Si2CGe (space group P3m1), +0.8% biaxial strain in the (0001) plane by GFN1-xTB (tight binding) -> D(E) averaged from about 0.2 eV below to about 0.2 eV above E_F 0.057 states/eV per atom, strain energy 1.369 meV per atom, average in-plane stress (σ_xx + σ_yy)/2 (tensile > 0) 1.732 GPa
Au2AgInSb (space group P3m1) by r2SCAN+SOC -> D(E) averaged from about 0.2 eV below to about 0.2 eV above E_F 0.372 states/eV per atom
hcp Ni (space group P63/mmc), +4.5% shear strain between [1-100] and [11-20] by LDA (VWN) -> D(E) averaged from about 0.2 eV below to about 0.2 eV above E_F 1.984 states/eV per atom, average Fermi velocity 1.994 10⁵ m/s, spin polarisation near the Fermi level -82.13 %, maximum site-projected spin moment 0.640 μ_B [experimental value: unstrained Ni (Fm-3m): ordered moment = 0.6 μB (for Ni, reduced to saturation at 0 K)]
Ti3Cu2 (space group I4/mmm), at 8 gigapascals by HSE06 -> D(E) averaged from about 0.2 eV below to about 0.2 eV above E_F 0.728 states/eV per atom
Pt2Ge (space group I4/mmm) by HSEsol -> D(E) averaged from about 0.2 eV below to about 0.2 eV above E_F 0.215 states/eV per atom, average Fermi velocity 12.53 10⁵ m/s
ordered Ta0.8Nb0.2 (space group R-3m) by PBEsol -> D(E) averaged from about 0.2 eV below to about 0.2 eV above E_F 1.296 states/eV per atom, polycrystalline shear modulus in the Voigt-Reuss-Hill approximation 65.21 GPa, Hill-averaged Young's modulus 176.7 GPa, elastic stiffness coefficient c11 289.6 GPa, elastic stiffness coefficient c12 160.8 GPa, elastic stiffness coefficient c13 158.5 GPa
Si5C (space group Imm2), at 4.5 GPa by LDA -> D(E) averaged from about 0.2 eV below to about 0.2 eV above E_F 0.092 states/eV per atom
Si3GeSn2 (space group P3m1), -2.25% biaxial strain in the (0001) plane by vdW-DF3-opt2 -> D(E) averaged from about 0.2 eV below to about 0.2 eV above E_F 0.038 states/eV per atom, strain energy 12.22 meV per atom, average in-plane stress (σ_xx + σ_yy)/2 (tensile > 0) -3.435 GPa